{"formula": "tetragonal SrHfO3", "case": "Rh replacing Hf, 1 in 6", "xc": "DFT-PBEsol", "calculated largest energy gap near the Fermi level [eV]": 1.464, "calculated HOMO-LUMO gap [eV]": 0.000, "measured": "undoped SrHfO3 (cubic perovskite, Pm-3m): band gap 6.1 eV"}
{"formula": "CaAgTaS4", "sg": "Cmcm", "case": "La replacing Ca, 1 in 4", "xc": "vdW-DF-cx", "calculated largest energy gap near the Fermi level [eV]": 1.728, "calculated HOMO-LUMO gap [eV]": 0.000}
{"formula": "ordered Mg0.5Zn0.5O", "sg": "P3m1", "case": "In replacing Zn, 1 in 9", "xc": "DFT-r2SCAN", "calculated largest energy gap near the Fermi level [eV]": 1.985, "calculated HOMO-LUMO gap [eV]": 0.000, "measured": "Mg0.5Zn0.5O (alloy): band gap 4.5 eV (film)"}
{"formula": "BaCa2MgSi2O8", "sg": "P-3", "case": "S replacing O (4-fold site), 4.17% S", "xc": "GW (G0W0 from r2SCAN)", "calculated largest energy gap near the Fermi level [eV]": 6.900, "calculated HOMO-LUMO gap [eV]": 6.900}
{"formula": "wolframite-type GaTaO4", "sg": "P2/c", "case": "S substituting for O (next to 1 Ga and 2 Ta), 6.25% S", "xc": "DFT-r2SCAN", "calculated largest energy gap near the Fermi level [eV]": 2.672, "calculated HOMO-LUMO gap [eV]": 2.672, "measured": "undoped GaTaO4 (P2/c): band gap 4.61 eV (powder, diffuse reflectance)"}
{"formula": "In2GaBAs4", "sg": "Pmm2", "xc": "r2SCAN+D3(BJ)", "calculated largest energy gap near the Fermi level [eV]": 0.216, "calculated HOMO-LUMO gap [eV]": 0.216}
{"formula": "perovskite LaYO3", "case": "Ba replacing Y, 1 in 8", "xc": "DFT-PBEsol", "calculated largest energy gap near the Fermi level [eV]": 3.965, "calculated HOMO-LUMO gap [eV]": 0.186}
{"formula": "Tl2SeI4", "sg": "I4/mmm", "case": "neutral I vacancy defect, 28-atom cell", "xc": "DFT-HSE06", "calculated largest energy gap near the Fermi level [eV]": 1.579, "calculated HOMO-LUMO gap [eV]": 1.579, "total spin moment per cell [Bohr magnetons]": 1, "maximum site-projected spin moment [Bohr magnetons]": 0.412}
{"formula": "chalcopyrite CuGaTe2", "sg": "I-42d", "xc": "r2SCANh", "calculated largest energy gap near the Fermi level [eV]": 1.340, "calculated HOMO-LUMO gap [eV]": 1.340, "measured": "band gap 1.2 eV"}
{"formula": "BaTa2As2O11", "sg": "R-3m", "case": "Ge replacing As, 12.5% Ge", "xc": "sX-LDA", "remark": "doubtful", "calculated largest energy gap near the Fermi level [eV]": 2.232, "calculated HOMO-LUMO gap [eV]": 2.232}
{"formula": "ordered In0.25Ga0.75P0.25As0.75", "sg": "P3m1", "xc": "DFT-HSE06", "calculated largest energy gap near the Fermi level [eV]": 0.834, "calculated HOMO-LUMO gap [eV]": 0.834}
{"formula": "RbLiMoO4", "sg": "Cc", "case": "Pb replacing Li, 1 in 4", "xc": "DFT-PBEsol", "calculated largest energy gap near the Fermi level [eV]": 3.407, "calculated HOMO-LUMO gap [eV]": 0.000}
{"formula": "Zn2SiO4", "sg": "I-42d", "case": "Rh replacing Si, 1 in 6", "xc": "r2SCAN-L", "remark": "doubtful", "calculated largest energy gap near the Fermi level [eV]": 0.813, "measured": "undoped Zn2SiO4 (willemite, R-3): band gap 5.4 eV"}
{"formula": "Rb2Sb2Al2O7", "sg": "P-3m1", "case": "S substituting for O (5-fold site), 1 in 14", "xc": "DFT-HSE06", "calculated largest energy gap near the Fermi level [eV]": 4.165, "calculated HOMO-LUMO gap [eV]": 4.165}
{"formula": "YScAl2N4", "sg": "C2/m", "case": "neutral N vacancy defect (next to 3 Al, 2 Sc and 1 Y), 32-atom cell", "xc": "DFT-HSE06", "calculated largest energy gap near the Fermi level [eV]": 0.838, "calculated HOMO-LUMO gap [eV]": 0.000}
{"formula": "SrLaAgSeTe2", "sg": "Cmcm", "xc": "DSH", "calculated largest energy gap near the Fermi level [eV]": 1.929, "calculated HOMO-LUMO gap [eV]": 1.929}
{"formula": "Mg3GeSi4N8", "sg": "C2", "case": "neutral Si vacancy (site 1 of 3), 32-atom cell", "xc": "DFT-HSE06", "calculated largest energy gap near the Fermi level [eV]": 1.251, "calculated HOMO-LUMO gap [eV]": 1.251}
{"formula": "Rb3PoH", "sg": "R-3m", "xc": "DFT-HSE06", "calculated largest energy gap near the Fermi level [eV]": 2.791, "calculated HOMO-LUMO gap [eV]": 2.791}
{"formula": "BeZn4S5", "sg": "R3m", "xc": "vdW-DF3-opt2", "calculated largest energy gap near the Fermi level [eV]": 2.305, "calculated HOMO-LUMO gap [eV]": 2.305}
{"formula": "Gd2Cl3", "sg": "C2/m", "case": "neutral interstitial Gd, 30-atom cell", "xc": "CAM-B3LYP", "remark": "doubtful", "calculated largest energy gap near the Fermi level [eV]": 2.597, "calculated HOMO-LUMO gap [eV]": 2.597, "measured": "undoped Gd2Cl3 (C2/m): band gap 0.85 eV (from slope of log resistivity vs 1/T, resistivity versus temperature)"}
{"formula": "CaGe2O5", "sg": "Pbam", "case": "Na substituting for Ca, 1 in 4", "xc": "DFT-HSE06", "calculated largest energy gap near the Fermi level [eV]": 3.579, "calculated HOMO-LUMO gap [eV]": 0.515, "total spin moment per cell [Bohr magnetons]": 1, "maximum site-projected spin moment [Bohr magnetons]": 0.388}
{"formula": "Sr2SnO4", "sg": "P42/ncm", "case": "Ru substituting for Sn, 1 in 4", "xc": "TPSSh", "remark": "doubtful", "calculated largest energy gap near the Fermi level [eV]": 1.250, "measured": "undoped Sr2SnO4 (Cmce): optical gap 4.6 eV (roughly, at an unstated temperature, by optical absorption)"}
{"formula": "Pt3SnSeS7", "sg": "P1", "xc": "DD-r2SCANH", "calculated largest energy gap near the Fermi level [eV]": 1.343, "calculated HOMO-LUMO gap [eV]": 1.343}
{"formula": "NiPbF6", "sg": "R-3", "case": "Sn substituting for Pb, 1 in 4", "xc": "DFT-HSE06", "calculated largest energy gap near the Fermi level [eV]": 3.215, "calculated HOMO-LUMO gap [eV]": 3.215, "total spin moment per cell [Bohr magnetons]": 8, "maximum site-projected spin moment [Bohr magnetons]": 1.797}
{"formula": "wolframite-type ScTaO4", "sg": "P2/c", "case": "C replacing O (next to 2 Sc and 1 Ta), 1 in 16", "xc": "HISS", "remark": "doubtful", "calculated largest energy gap near the Fermi level [eV]": 3.180}
{"formula": "CdZn7S8", "sg": "Pm", "case": "Se substituting for S (site 6 of 8), 1 in 16", "xc": "DFT-r2SCAN", "calculated largest energy gap near the Fermi level [eV]": 2.337, "calculated HOMO-LUMO gap [eV]": 2.337}
{"formula": "Ca5MnSe6", "sg": "C2/m", "case": "As replacing Se (site 2 of 2), 1 in 18", "xc": "DFT-HSE06", "calculated largest energy gap near the Fermi level [eV]": 1.508, "calculated HOMO-LUMO gap [eV]": 0.856, "total spin moment per cell [Bohr magnetons]": 14, "maximum site-projected spin moment [Bohr magnetons]": 4.561}
{"formula": "TlFeF6", "sg": "R-3", "case": "neutral Li interstitial, 32-atom cell", "xc": "PBE0", "remark": "doubtful: the moment doesn't fit the electron count, so bands are partly filled on this k-mesh", "calculated largest energy gap near the Fermi level [eV]": 3.754, "calculated HOMO-LUMO gap [eV]": 0.000, "total spin moment per cell [Bohr magnetons]": 19.25, "maximum site-projected spin moment [Bohr magnetons]": 4.301}
{"formula": "KSbO3", "sg": "Fd-3m", "case": "As replacing Sb, 1 in 8", "xc": "TM", "calculated largest energy gap near the Fermi level [eV]": 1.359, "calculated HOMO-LUMO gap [eV]": 1.359}
{"formula": "wolframite-type NiMoO4", "xc": "HISS", "remark": "not the ground state", "calculated largest energy gap near the Fermi level [eV]": 3.518, "calculated HOMO-LUMO gap [eV]": 3.518, "maximum site-projected spin moment [Bohr magnetons]": 1.761, "measured": "band gap 1.7 eV (polycrystal, 295 K, optical reflectance edge); NiMoO4 (C2/m): ordered moment 1.62 μB (for Ni, 1.5 K, neutron powder diffraction)"}
{"formula": "HfSn3S4Se4", "sg": "P3m1", "case": "neutral Se vacancy (site 1 of 4), 36-atom cell", "xc": "DD-PBE0", "calculated largest energy gap near the Fermi level [eV]": 0.921, "calculated HOMO-LUMO gap [eV]": 0.921}
{"formula": "Ba3SiO5", "sg": "I4/mcm", "case": "Cu replacing Si, 1 in 4", "xc": "DFT-r2SCAN", "calculated largest energy gap near the Fermi level [eV]": 3.620, "calculated HOMO-LUMO gap [eV]": 0.032}